Computed values

| Formula | Space group | System | Functional | Remark | Result | expt. |
|---|---|---|---|---|---|---|
| Ga₂InP₃ | P3m1 | Si_{Ga} center (site 1 of 2), 1 in 8 | LDA | doubtful | net spin moment of the cell 0.199 μB; largest spin moment on one atom 0.020 μB | - |
| ordered TaAs₀.₅P₀.₅ | Imm2 | (0 1 0) slab, 10.2 Å film | PBE | - | work function 4.67 eV | - |
| TiS | P6₃/mmc | - | LDA | - | lattice constant a 3.183 Å; lattice constant c 6.348 Å; density 4.765 g/cm³; mean distance to the nearest neighbour 2.428 Å; shortest distance between two atoms 2.428 Å | a = 3.299, c = 6.38 Å (diffraction), density 4.46 g/cm³ |
| WMo₃Se₂Te₆ | Imm2 | Sb_{Se} center, 1 in 4 | WC | doubtful: it includes the strain energy of another functional's geometry | substitution energy 1.69 eV | - |
| Co2GeSi | P21 | - | PBEsol | - | lattice constant a 4.474 Å; lattice constant b 4.475 Å; lattice constant c 4.485 Å | - |
| GeC | P3m1 | B_{C} center (site 4 of 5), 1 in 20 | r2SCAN+D3(BJ)-ATM | doubtful | substitution energy 0.91 eV | - |
| NiAs-type CrSe | P6₃/mmc | (101̄0) slab, 9.8 Å film | CHGNet 0.3.0 (machine-learned potential) | not the ground state | surface energy 0.28 J/m² | - |
| Ru₄Co₃ | R3̄m | (112̄0) slab, 6.5 Å film | PBEsol | - | mean distance to the nearest neighbour 2.449 Å; distance between the film's outermost nuclei 5.054 Å; shortest distance between two atoms 2.370 Å | - |
| SnGeSTe | R3m | (112̄0) slab, 4.1 Å film | LDA | - | electron affinity 4.07 eV | - |
| Al₂CTe | R3m | (112̄0) slab, 9.1 Å film | WC | - | computed smallest direct gap 0.553 eV | - |
| WGeSi | I4mm | (1 0 0) slab, 8.1 Å film | r2SCAN | doubtful: it includes the strain energy of another functional's geometry | surface energy 2.43 J/m² | - |
| SnBiSbTe4 | R3m | sheet, 2 layers | SCAN | - | ionization potential 4.88 eV | - |
| HfSeTe | P3m1 | sheet, 1 layer | PBE | - | density of states within about 0.2 eV of the Fermi level 0.224 states/eV per atom | - |
| SnC2Si2 | Cm | - | MACE-MPA-0 (machine-learned potential) | - | energy of formation 0.43 eV per atom | - |
| AlIn₂GaN₄ | Pm | - | PBE | - | mean distance from In to its 4 nearest neighbours 2.141 Å; mean distance from Al to its 4 nearest neighbours 1.964 Å | - |
| H5As3O10 | P-1 | sheet, 1 layer | HSE06@PBE | - | computed band gap 5.27 eV | - |
| Ag₂GeO₃ | Pmmn | (1 0 0) slab, 7.6 Å film | PET-OMAD-S (machine-learned potential) | - | surface energy 0.66 J/m² | - |
| HfSnS₄ | P3m1 | - | r2SCAN+rVV10 | - | computed widest gap near the Fermi level 1.479 eV; computed gap between filled and empty levels 1.479 eV | - |
| MnNiAl₂ | P4/mmm | - | r2SCAN | doubtful | volume 12.7 Å³ per atom | - |
| rocksalt LaS | - | (0 0 1) slab, 11.6 Å film | PBEsol | - | work function 2.21 eV | LaS (phase not stated): work function 4.15 eV (1700 K, thermionic emission) |
| In6Te3Se2S | P3m1 | Cd substituting for In (site 5 of 6), 16.7% Cd | PBE+D3(BJ) | - | computed gap between filled and empty levels 0.000 eV | - |
| Ti₂CuAl | P4/mmm | neutral V_{Cu} center, 32-atom cell | PBEsol | - | mean outward shift of the defect site's first shell of neighbours -0.021 Å; largest shift of a host atom 0.068 Å | - |
| CdZn₄S₄Se | R3m | - | Stillinger-Weber (force field) | - | volume 21.4 Å³ per atom | - |
| RuNiAl₂ | P4/mmm | - | PBEsol | - | energy of formation -0.68 eV per atom | - |
| Si₆Sn₅Ge | P31m | - | r2SCAN | - | Vickers hardness (empirical estimate) 6.664 GPa; longitudinal speed of sound in a polycrystal 5.310 km/s; transverse speed of sound in a polycrystal 3.157 km/s; elastic Debye temperature 350.9 K | - |
| ordered Ta₀.₅Nb₀.₅Se₄ | P422 | - | PBE | - | volume 23.2 Å³ per atom | - |
| K2S3 | Cmc21 | (100) surface, 7.1 Å film | revPBE | - | electron affinity 2.73 eV | - |
| TiFeSb | - | (110) film, about 8 Å thick, with Sc for the outermost Ti | PBEsol | - | density of states within about 0.2 eV of the Fermi level 1.035 states/eV per atom; spin polarisation near the Fermi level -1.04 %; largest spin moment on one atom 1.119 μB | - |
| NbHf2VO8 | C222 | - | MACE-MPA-0 (machine-learned potential) | doubtful: the cell and its end members may not have kept one structure | energy of mixing from NbHf3O8 and NbV3O8 in the C222 structure -49.31 meV/atom | - |
| InP | - | (110) film, about 8 Å thick, with N for the outermost P | PBEsol | - | electron affinity 4.66 eV | - |
| GaAl₆P₅As₂ | R3m | Ge_{As} center (next to 4 Al), 1 in 6 | PBE+D3(BJ) | - | computed widest gap near the Fermi level 0.801 eV; computed gap between filled and empty levels 0.000 eV | - |
| Bi₃Se₄ | R3̄m | neutral Bi_{Se} center (3-fold site), 28-atom cell, Bi-rich | PET-OMAD-S (machine-learned potential) | doubtful: it includes the strain energy of another functional's geometry | defect formation energy -0.37 eV | - |